First-principles data

- Ga2Al2B3Sb7 (space group R3m): MACE-MPA-0 (machine-learned potential) elastic constant C44 25.55 GPa, Poisson's ratio (Hill average) 0.313, Vickers hardness (empirical estimate) 4.138 GPa, longitudinal speed of sound in a polycrystal 4.397 km/s, transverse speed of sound in a polycrystal 2.293 km/s, elastic Debye temperature 262.9 K
- Pt₂ZnPb₂ (space group No. 164): PET-OMat-S (machine-learned potential) elastic constant C44 10.14 GPa, Poisson's ratio (Hill average) 0.365, longitudinal speed of sound in a polycrystal 2.369 km/s, transverse speed of sound in a polycrystal 1.093 km/s, elastic Debye temperature 129.2 K
- Sc₃CoAl (space group No. 194): MACE-MPA-0 (machine-learned potential) elastic constant C44 40.14 GPa, Poisson's ratio (Hill average) 0.269, longitudinal speed of sound in a polycrystal 5.683 km/s, transverse speed of sound in a polycrystal 3.196 km/s, elastic Debye temperature 390.7 K
- Ca2Nb2Ni11Pd (space group I4/mmm): SevenNet-0 (machine-learned potential) elastic constant C44 52.30 GPa, Poisson's ratio (Hill average) 0.348, longitudinal speed of sound in a polycrystal 4.766 km/s, transverse speed of sound in a polycrystal 2.302 km/s, elastic Debye temperature 322.2 K
- TiRhCo2 (space group P4/mmm): SevenNet-l3i5 (machine-learned potential) elastic constant C44 73.78 GPa, Poisson's ratio (Hill average) 0.363, longitudinal speed of sound in a polycrystal 5.421 km/s, transverse speed of sound in a polycrystal 2.515 km/s, elastic Debye temperature 360.0 K
- Mg₂CdZn₄O₇ (space group No. 160): MACE-MPA-0 (machine-learned potential) elastic constant C44 31.74 GPa, Poisson's ratio (Hill average) 0.349, longitudinal speed of sound in a polycrystal 5.821 km/s, transverse speed of sound in a polycrystal 2.804 km/s, elastic Debye temperature 399.6 K
- SrPtGa6 (space group P4/mmm): MACE-MPA-0 (machine-learned potential) elastic constant C44 30.62 GPa, Poisson's ratio (Hill average) 0.302, longitudinal speed of sound in a polycrystal 3.752 km/s, transverse speed of sound in a polycrystal 1.997 km/s, elastic Debye temperature 243.4 K
- Ba2ZnSeO6 (space group R-3m): PET-MAD-S 1.6 (machine-learned potential) elastic constant C44 50.32 GPa, Poisson's ratio (Hill average) 0.273, longitudinal speed of sound in a polycrystal 5.554 km/s, transverse speed of sound in a polycrystal 3.102 km/s, elastic Debye temperature 435.3 K
- Nb₂V₃Mo₂ (space group No. 166): MACE-MPA-0 (machine-learned potential) elastic constant C44 71.00 GPa, Poisson's ratio (Hill average) 0.397, longitudinal speed of sound in a polycrystal 5.947 km/s, transverse speed of sound in a polycrystal 2.461 km/s, elastic Debye temperature 332.6 K
- Er₂CuO₄ (space group No. 139): SevenNet-l3i5 (machine-learned potential) elastic constant C44 22.85 GPa, Poisson's ratio (Hill average) 0.335
- LiNbO3-type magnesium metatitanate: SevenNet-0 (machine-learned potential) elastic constant C44 54.51 GPa, Poisson's ratio (Hill average) 0.314, longitudinal speed of sound in a polycrystal 7.920 km/s, transverse speed of sound in a polycrystal 4.126 km/s, elastic Debye temperature 626.7 K [observed: MgTiO3 (R-3): Debye temperature 687 K (from elastic constants, from the density and sound velocities measured by Liebermann); MgTiO3 (ilmenite structure, R-3): longitudinal speed of sound 8.38 km/s (polycrystal), transverse speed of sound 4.49 km/s (polycrystal)]
- BaTiS₃ (barium titanium trisulfide) (space group No. 99): SOGGA (remark: doubtful) elastic constant C44 39.77 GPa, Poisson's ratio (Hill average) 0.280, longitudinal speed of sound in a polycrystal 5.653 km/s, transverse speed of sound in a polycrystal 3.127 km/s, elastic Debye temperature 374.5 K
- W₄Ni₃ (space group No. 191): EAM (force field) elastic constant C44 68.63 GPa, Poisson's ratio (Hill average) 0.298
- HfV2WO10 (space group P4): PET-MAD-S 1.6 (machine-learned potential) elastic constant C44 39.23 GPa, Poisson's ratio (Hill average) 0.215, longitudinal speed of sound in a polycrystal 5.114 km/s, transverse speed of sound in a polycrystal 3.080 km/s, elastic Debye temperature 429.0 K
- gamma-molybdenum monocarbide: MACE-MPA-0 (machine-learned potential) elastic constant C44 111.2 GPa, Poisson's ratio (Hill average) 0.324, longitudinal speed of sound in a polycrystal 8.020 km/s, transverse speed of sound in a polycrystal 4.096 km/s, elastic Debye temperature 628.4 K [observed: MoC (hexagonal): Poisson's ratio 0.204; MoC (phase not stated): Debye temperature 620 K]
- VCo₃ (space group No. 139): MACE-MPA-0 (machine-learned potential) elastic constant C44 135.3 GPa, Poisson's ratio (Hill average) 0.294, longitudinal speed of sound in a polycrystal 6.513 km/s, transverse speed of sound in a polycrystal 3.520 km/s, elastic Debye temperature 524.9 K
- Li3AcAs2 (space group P-3m1): SevenNet-l3i5 (machine-learned potential) elastic constant C44 22.97 GPa, Poisson's ratio (Hill average) 0.296, longitudinal speed of sound in a polycrystal 3.650 km/s, transverse speed of sound in a polycrystal 1.963 km/s, elastic Debye temperature 237.9 K
- Cs₂YScO₄ (space group No. 164): SevenNet-l3i5 (machine-learned potential) elastic constant C44 24.25 GPa, Poisson's ratio (Hill average) 0.290, longitudinal speed of sound in a polycrystal 5.062 km/s, transverse speed of sound in a polycrystal 2.753 km/s, elastic Debye temperature 350.9 K
- Li3AcBi2 (space group P-3m1): DFT-PBEsol elastic constant C44 27.68 GPa, Poisson's ratio (Hill average) 0.217, longitudinal speed of sound in a polycrystal 3.172 km/s, transverse speed of sound in a polycrystal 1.907 km/s, elastic Debye temperature 214.7 K
- Ba4Ga (space group I4/m): PET-OMAD-S (machine-learned potential) elastic constant C44 10.19 GPa, Poisson's ratio (Hill average) 0.199, longitudinal speed of sound in a polycrystal 2.203 km/s, transverse speed of sound in a polycrystal 1.350 km/s, elastic Debye temperature 123.3 K
- TlInF₆ (space group No. 148): SevenNet-0 (machine-learned potential) elastic constant C44 26.94 GPa, Poisson's ratio (Hill average) 0.179, longitudinal speed of sound in a polycrystal 2.708 km/s, transverse speed of sound in a polycrystal 1.692 km/s, elastic Debye temperature 217.5 K
- MgTaAu₆ (space group No. 123): SevenNet-0 (machine-learned potential) elastic constant C44 16.38 GPa, Poisson's ratio (Hill average) 0.436
- SrLu₂HfO₆ (space group No. 148), on the lattice of SrLa2HfO6: MACE-MPA-0+D3(BJ) (machine-learned potential) elastic constant C44 37.81 GPa, Poisson's ratio (Hill average) 0.235, longitudinal speed of sound in a polycrystal 4.462 km/s, transverse speed of sound in a polycrystal 2.626 km/s, elastic Debye temperature 344.3 K
- IrIn₂ (space group No. 225): DFT-PBEsol elastic constant C44 36.15 GPa, Poisson's ratio (Hill average) 0.371, longitudinal speed of sound in a polycrystal 3.909 km/s, transverse speed of sound in a polycrystal 1.772 km/s, elastic Debye temperature 215.9 K
- PdNi₂Sn (space group No. 123): PET-OMat-S (machine-learned potential) elastic constant C44 85.53 GPa, Poisson's ratio (Hill average) 0.323, longitudinal speed of sound in a polycrystal 4.915 km/s, transverse speed of sound in a polycrystal 2.511 km/s, elastic Debye temperature 346.2 K
- Sr₄In₅La (space group No. 123): MACE-MPA-0 (machine-learned potential) elastic constant C44 26.12 GPa, Poisson's ratio (Hill average) 0.237, longitudinal speed of sound in a polycrystal 3.143 km/s, transverse speed of sound in a polycrystal 1.845 km/s, elastic Debye temperature 189.0 K
- Mn₄Sb₂AsP (space group No. 164): SevenNet-0 (machine-learned potential) elastic constant C44 38.46 GPa, Poisson's ratio (Hill average) 0.351, longitudinal speed of sound in a polycrystal 3.885 km/s, transverse speed of sound in a polycrystal 1.861 km/s, elastic Debye temperature 246.3 K
- Ta₂Pt₉Ni (space group No. 123): SevenNet-0 (machine-learned potential) elastic constant C44 63.57 GPa, Poisson's ratio (Hill average) 0.401, longitudinal speed of sound in a polycrystal 3.957 km/s, transverse speed of sound in a polycrystal 1.609 km/s, elastic Debye temperature 217.6 K
- RbBrF₂ (space group No. 166): SevenNet-l3i5 (machine-learned potential) (remark: doubtful: it relaxed to a cell whose proportions differ from the given one's by over 8%) elastic constant C44 1.04 GPa, Poisson's ratio (Hill average) 0.415, longitudinal speed of sound in a polycrystal 2.334 km/s, transverse speed of sound in a polycrystal 0.888 km/s, elastic Debye temperature 99.50 K
- SrCoSn₂Ge (space group No. 107): PET-OMat-S (machine-learned potential) elastic constant C44 28.13 GPa, Poisson's ratio (Hill average) 0.288, longitudinal speed of sound in a polycrystal 3.990 km/s, transverse speed of sound in a polycrystal 2.177 km/s, elastic Debye temperature 254.2 K
- Sc3In (space group Pm-3m): DFT (LDA) elastic constant C44 47.13 GPa, Poisson's ratio (Hill average) 0.271, longitudinal speed of sound in a polycrystal 5.047 km/s, transverse speed of sound in a polycrystal 2.828 km/s, elastic Debye temperature 338.8 K [observed: Sc3In (P63/mmc): Debye temperature 343 K (from elastic constants, sound velocity)]
- Mg₄Pt₂PdIn (space group No. 166), on the lattice of Mg4Pt2PdAg: PET-OMat-S (machine-learned potential) elastic constant C44 29.00 GPa, Poisson's ratio (Hill average) 0.368, longitudinal speed of sound in a polycrystal 4.141 km/s, transverse speed of sound in a polycrystal 1.892 km/s, elastic Debye temperature 249.2 K